{"formula": "orthorhombic PdFe2Se3", "sg": "Cmme", "case": "double counting: fixed, kelvin: 600", "xc": "PBEsol+DMFT at 600 K with a fixed double counting, paramagnetic", "DMFT gap in the paramagnetic phase [eV]": 0.0, "ratio of the DMFT effective mass to the band mass": 2.07, "electronic specific heat coefficient γ per formula unit from dynamical mean-field theory [mJ/(mol K²)]": 19.7, "local magnetic moment at long times in dynamical mean-field theory [Bohr magnetons]": 1.50, "DMFT instantaneous local magnetic moment [Bohr magnetons]": 2.34}
{"formula": "triclinic LaBN2", "sg": "P-1", "xc": "HSE06 hybrid DFT", "computed minimum direct energy gap [eV]": 3.43}
{"formula": "Zr4Mn6InGa", "sg": "P-3m1", "case": "double counting: fixed, bands: r2scan, kelvin: 600", "xc": "r2SCAN+DMFT at 600 K with a fixed double counting, paramagnetic", "DMFT gap in the paramagnetic phase [eV]": 0.0, "local magnetic moment at long times in dynamical mean-field theory [Bohr magnetons]": 2.07, "DMFT instantaneous local magnetic moment [Bohr magnetons]": 2.83}
{"formula": "tetragonal Al2Mn5Si3", "sg": "P4/mmm", "xc": "r2SCAN meta-GGA", "remark": "the magnetic order is undecided", "magnetic moment [Bohr magnetons per atom]": 0.00}
{"formula": "monoclinic Cd2O2HF", "sg": "C2/m", "xc": "r2SCAN+rVV10", "B_0 [GPa]": 68}
{"formula": "cubic Mo6La4O19", "sg": "I23", "xc": "r2SCAN meta-GGA", "G [GPa]": 68, "tensile modulus [GPa]": 169}
{"formula": "tetragonal Al4Ir3Mn4", "sg": "P4/mmm", "xc": "r2SCAN meta-GGA", "B_0 [GPa]": 150}
{"formula": "orthorhombic Hf2CdSrO6", "sg": "Pmn2_1", "xc": "r2SCAN meta-GGA", "ε_elec from r2SCAN": 4.41}
{"formula": "monoclinic W2Cr2NaOF11", "sg": "C2", "xc": "r2SCAN+U", "computed minimum direct energy gap [eV]": 2.55}
{"formula": "triclinic MoPtMgO6", "sg": "P-1", "xc": "r2SCAN+rVV10", "atomic volume [Å3/atom]": 10.7}
{"formula": "tetragonal GaCuPt2Fe4", "sg": "I4/mmm", "xc": "r2SCAN meta-GGA", "E_form [eV atom⁻¹]": -0.25}
{"formula": "LiNbO3-type NiPbO3", "case": "(11-26)-oriented surface", "xc": "r2SCAN meta-GGA", "surface energy per unit area [J/m2]": 1.18}
{"formula": "monoclinic SnCoF7", "sg": "P2_1/c", "xc": "HSE06+D3", "atomic volume [Å3/atom]": 13.6}
{"formula": "rhombohedral CuGdO2", "sg": "R-3m", "xc": "r2SCAN meta-GGA", "B_0 [GPa]": 123}
{"formula": "MgGaBi", "sg": "P3m1", "case": "(01-11) surface", "xc": "r2SCAN+rVV10", "remark": "perhaps lowered by a distortion", "surface energy per unit area [J/m2]": 0.40}
{"formula": "cubic InMgAc2", "sg": "Fm-3m", "xc": "r2SCAN meta-GGA", "mass density [g/cm^3]": 7.07, "formation energy with respect to competing phases [meV/atom]": 32, "cohesion energy [eV atom⁻¹]": 3.14, "Fermi-level density of states [per eV per atom]": 0.88}
{"formula": "triclinic AuBiYEuO6", "sg": "P-1", "xc": "r2SCAN meta-GGA", "B_0 [GPa]": 113}
{"formula": "MgGeN2", "sg": "R-3m", "xc": "HSE06 hybrid DFT", "computed band gap [eV]": 3.76, "observed": "MgGeN2 (Pna21): band gap = 4.28 eV (film, optical transmittance)"}
{"formula": "rhombohedral Ga2ZnAs2", "sg": "R-3m", "xc": "r2SCAN+rVV10", "E_form [eV atom⁻¹]": -0.17}
{"formula": "orthorhombic Sc2Si2N4Se", "sg": "Pmn2_1", "xc": "r2SCAN+rVV10", "E_form [eV atom⁻¹]": -1.51}
{"formula": "monoclinic Ca2CN2Cl2", "sg": "C2/m", "xc": "r2SCAN meta-GGA", "magnetic moment [Bohr magnetons per atom]": 0.00}
{"formula": "trigonal AlMn3NbZr", "sg": "P-3m1", "xc": "r2SCAN meta-GGA", "B_0 [GPa]": 97}
{"formula": "monoclinic Ni3Cd4Mg14O21", "sg": "C2/m", "xc": "r2SCAN+U", "atomic volume [Å3/atom]": 10.0}
{"formula": "Mn2Pt", "sg": "Immm", "xc": "r2SCAN meta-GGA", "mass density [g/cm^3]": 11.50, "formation energy with respect to competing phases [meV/atom]": -3, "cohesion energy [eV atom⁻¹]": 4.62, "Fermi-level density of states [per eV per atom]": 0.40}
{"formula": "orthorhombic TiBiSiO5", "sg": "Pna2_1", "xc": "the learned potential PET-MAD, at its own relaxed structure and not DFT's", "MLIP-relaxed volume [Å3/atom]": 14.70, "formation energy from a machine learning potential at its own optimized geometries [eV atom⁻¹]": -2.555, "machine-learned force field energy above the hull of competing phases at MLFF-optimised geometries [meV/atom]": 126}
{"formula": "tetragonal Mn2Na2Cs3F9", "sg": "I4/mmm", "xc": "r2SCAN+U", "E_form [eV atom⁻¹]": -2.98}
{"formula": "rhombohedral Fe2Zn11O14", "sg": "R3m", "xc": "r2SCAN+U", "E_form [eV atom⁻¹]": -1.69}
{"formula": "hexagonal Mg3BN3", "sg": "P6_3/mmc", "case": "(10-10)-oriented surface", "xc": "r2SCAN meta-GGA", "ionization potential (IP) [eV]": 3.78}
{"formula": "wurtzite BeTe", "sg": "P63mc", "xc": "r2SCAN+rVV10", "magnetic moment [Bohr magnetons per atom]": 0.00}
{"formula": "tetragonal MoCa", "sg": "P4/nmm", "xc": "r2SCAN meta-GGA", "atomic volume [Å3/atom]": 28.9}
{"formula": "triclinic V2Gd2O7", "sg": "P-1", "xc": "r2SCAN+U", "atomic volume [Å3/atom]": 13.0}
{"formula": "Sr-gehlenite (Al2Sr2SiO7)", "sg": "P-42_1m", "xc": "r2SCAN meta-GGA", "magnetic moment [Bohr magnetons per atom]": 0.00}